DFT results

According to r²SCAN, Y3PdZn2 (P4/mmm) has a lattice constant a of 3.546 Å and a lattice constant c of 10.57 Å.

At the r²SCAN level, Se substituting for As (site 2 of 3) in In3As2Sb (Pmm2) (12.5% Se) shows a lattice constant a of 4.449 Å, a lattice constant b of 13.41 Å, a lattice constant c of 6.260 Å, a mean distance from the doped site to its 4 nearest neighbours of 2.782 Å and a change in volume per atom of 1.472 %.

According to r²SCAN, GaCu2Ca2 (Immm) has a lattice constant a of 4.268 Å, a lattice constant b of 5.353 Å, a lattice constant c of 8.972 Å, a density of 4.487 g/cm³, a mean distance to the nearest neighbour of 2.738 Å and a shortest distance between two atoms of 2.526 Å.

According to r²SCAN, Ta_Nb in Al3Ga3Nb2 (P-4m2) (sublattice concentration 1/8) has a lattice constant a of 3.806 Å, a lattice constant c of 8.571 Å, a mean distance from the doped site to its 12 nearest neighbours of 2.807 Å and a change in volume per atom of -0.061 %.

According to r²SCAN, Lu_Mn in CrB-type manganese monoboride (x_Lu = 12.5%) has a lattice constant a of 3.072 Å, a lattice constant b of 7.933 Å, a lattice constant c of 2.987 Å, a mean distance from the doped site to its 7 nearest neighbours of 2.389 Å and a change in volume per atom of 9.084 %.

At the r²SCAN level, PdTiGe (P-62m) shows a lattice constant a of 6.593 Å and a lattice constant c of 3.716 Å. Experimentally, it has a = 6.603, c = 3.7 Å (293 K, diffraction).

At the r²SCAN level, ZrVCN (R-3m) shows a lattice constant a of 3.113 Å, a lattice constant c of 30.40 Å, a density of 6.566 g/cm³, a mean distance to the nearest neighbour of 2.172 Å and a shortest distance between two atoms of 2.104 Å.

According to r²SCAN, RuNaRb2F6 (Fm-3m) has a lattice constant a of 8.495 Å, a density of 4.432 g/cm³, a mean distance to the nearest neighbour of 2.227 Å and a shortest distance between two atoms of 2.003 Å.

According to r²SCAN, Sc3CAs (Cmcm) has a lattice constant a of 3.566 Å, a lattice constant b of 11.22 Å, a lattice constant c of 8.657 Å, a density of 4.252 g/cm³, a mean distance to the nearest neighbour of 2.391 Å and a shortest distance between two atoms of 2.264 Å.

According to GGA-PBEsol, Ni4Pd2Co (R3m) has a lattice constant a of 2.575 Å, a lattice constant c of 43.14 Å, a density of 10.19 g/cm³, a mean distance to the nearest neighbour of 2.491 Å and a shortest distance between two atoms of 2.429 Å.

At the HSE level, ScTlGeBr6 (P312) shows a lattice constant a of 7.106 Å, a lattice constant c of 7.335 Å, a density of 4.149 g/cm³, a mean distance to the nearest neighbour of 2.755 Å and a shortest distance between two atoms of 2.659 Å.

According to GGA-PBEsol, SnNb6Se8 (P-3) has a lattice constant a of 9.911 Å and a lattice constant c of 3.447 Å.

At the r²SCAN level, Ba_Y in Pb2YSbO6 (C2/m) (sublattice concentration 1/4) shows a lattice constant a of 10.05 Å, a lattice constant b of 5.867 Å, a lattice constant c of 6.038 Å, a mean distance from the doped site to its 6 nearest neighbours of 2.515 Å and a change in volume per atom of 3.127 %.

At the r²SCAN level, Zr_Sc (site 2 of 2) in GaSc2Y2N5 (R3m) (sublattice concentration 1/6) shows a lattice constant a of 3.274 Å, a lattice constant c of 39.65 Å, a mean distance from the doped site to its 6 nearest neighbours of 2.263 Å and a change in volume per atom of 0.107 %.

According to r²SCAN, MnTiO4 (P21/c) has a lattice constant a of 5.354 Å, a lattice constant b of 4.506 Å and a lattice constant c of 5.337 Å.

According to r²SCAN, P_As in CuGeAsS (R3m) (x_P = 12.5%) has a lattice constant a of 3.832 Å, a lattice constant c of 18.77 Å, a mean distance from the doped site to its 4 nearest neighbours of 2.357 Å and a change in volume per atom of -0.834 %.

At the GGA-PBEsol level, Cl_S in rock salt lutetium monosulfide (x_Cl = 25%) shows a lattice constant a of 5.310 Å, a mean distance from the doped site to its 6 nearest neighbours of 2.678 Å and a change in volume per atom of 0.185 %.

According to r²SCAN, O_F (site 4 of 5) in VZr2NaF11 (C2/m) (sublattice concentration 1/22) has a lattice constant a of 9.084 Å, a lattice constant b of 6.750 Å, a lattice constant c of 7.735 Å, a mean distance from the doped site to its nearest neighbour of 1.783 Å and a change in volume per atom of -1.750 %.

At the r2SCAN+D3(BJ) level, SnTi2NbS8 (C2) shows a lattice constant a of 11.47 Å, a lattice constant b of 7.052 Å and a lattice constant c of 6.090 Å.

At the r²SCAN level, Ni3Mg (P63/mmc) shows a lattice constant a of 5.153 Å, a lattice constant c of 4.127 Å, a density of 7.012 g/cm³, a mean distance to the nearest neighbour of 2.490 Å and a shortest distance between two atoms of 2.460 Å.

According to r²SCAN, Be substituting for O (site 1 of 3) in γ-Ti3O5 (C2/c) (1 in 20) has a lattice constant a of 10.03 Å, a lattice constant b of 5.097 Å, a lattice constant c of 7.090 Å and a change in volume per atom of -0.139 %.

At the r²SCAN level, tetragonal Fe2B (I4/mcm) shows a lattice constant a of 5.092 Å, a lattice constant c of 4.235 Å, a density of 7.410 g/cm³, a mean distance to the nearest neighbour of 2.154 Å and a mean distance from Fe to its 15 nearest neighbours of 2.504 Å. Experiment gives Fe2B (I4/mcm) a = 5.11 Å and a density of 7.32 g/cm³ (tetragonal).

At the r²SCAN level, Hf_In in alpha-copper indium diselenide (sublattice concentration 1/8) shows a lattice constant a of 5.808 Å, a lattice constant c of 11.72 Å, a mean distance from the doped site to its 4 nearest neighbours of 2.544 Å and a change in volume per atom of 0.517 %.

According to r²SCAN, N_O (site 4 of 4) in Nb2Cu3O8 (P-1) (sublattice concentration 1/16) (remark: not the ground state) has a lattice constant a of 5.178 Å, a lattice constant b of 5.458 Å, a lattice constant c of 6.071 Å, a mean distance from the doped site to its 3 nearest neighbours of 1.994 Å and a change in volume per atom of -0.231 %.

At the r²SCAN level, Nb_Ta (site 2 of 2) in TaTi2HfN4 (P3m1) (x_Nb = 25%) shows a lattice constant a of 2.996 Å, a lattice constant c of 21.24 Å, a mean distance from the doped site to its 6 nearest neighbours of 2.194 Å and a change in volume per atom of 0.043 %.

According to r²SCAN, Sc_Ti (site 2 of 2) in Ti3Sr2O8 (C2/m) (sublattice concentration 1/6) has a lattice constant a of 11.80 Å, a lattice constant b of 6.204 Å, a lattice constant c of 5.161 Å, a mean distance from the doped site to its 6 nearest neighbours of 2.109 Å and a change in volume per atom of 2.320 %.

According to r²SCAN, Cd2Mg2SeTe3 (R3m) has a lattice constant a of 4.532 Å and a lattice constant c of 44.19 Å.

According to r²SCAN, In3AgNi2 (Cmmm) has a lattice constant a of 5.587 Å, a lattice constant b of 9.129 Å and a lattice constant c of 4.407 Å.

At the r²SCAN level, V substituting for Mn in CoMnO3 (R-3) (1 in 8) shows a lattice constant a of 4.912 Å, a lattice constant c of 13.65 Å, a mean distance from the doped site to its 6 nearest neighbours of 1.930 Å and a change in volume per atom of 0.422 %.

At the r²SCAN level, AlB2-type CrB2 (P6/mmm) shows a lattice constant a of 2.981 Å and a lattice constant c of 3.055 Å. Measurements on it find a = 2.969 Å (hexagonal).

At the r²SCAN level, Pb_Al in AlAg3 (C2/m) (sublattice concentration 1/8) shows a lattice constant a of 5.815 Å, a lattice constant b of 5.818 Å, a lattice constant c of 8.571 Å, a mean distance from the doped site to its 12 nearest neighbours of 2.986 Å and a change in volume per atom of 2.556 %.

According to GGA-PBEsol, Gd_Ti in rhombohedral barium titanate (sublattice concentration 1/7) has a lattice constant a of 5.720 Å, a lattice constant c of 7.027 Å, a mean distance from the doped site to its 6 nearest neighbours of 2.217 Å and a change in volume per atom of 4.585 %.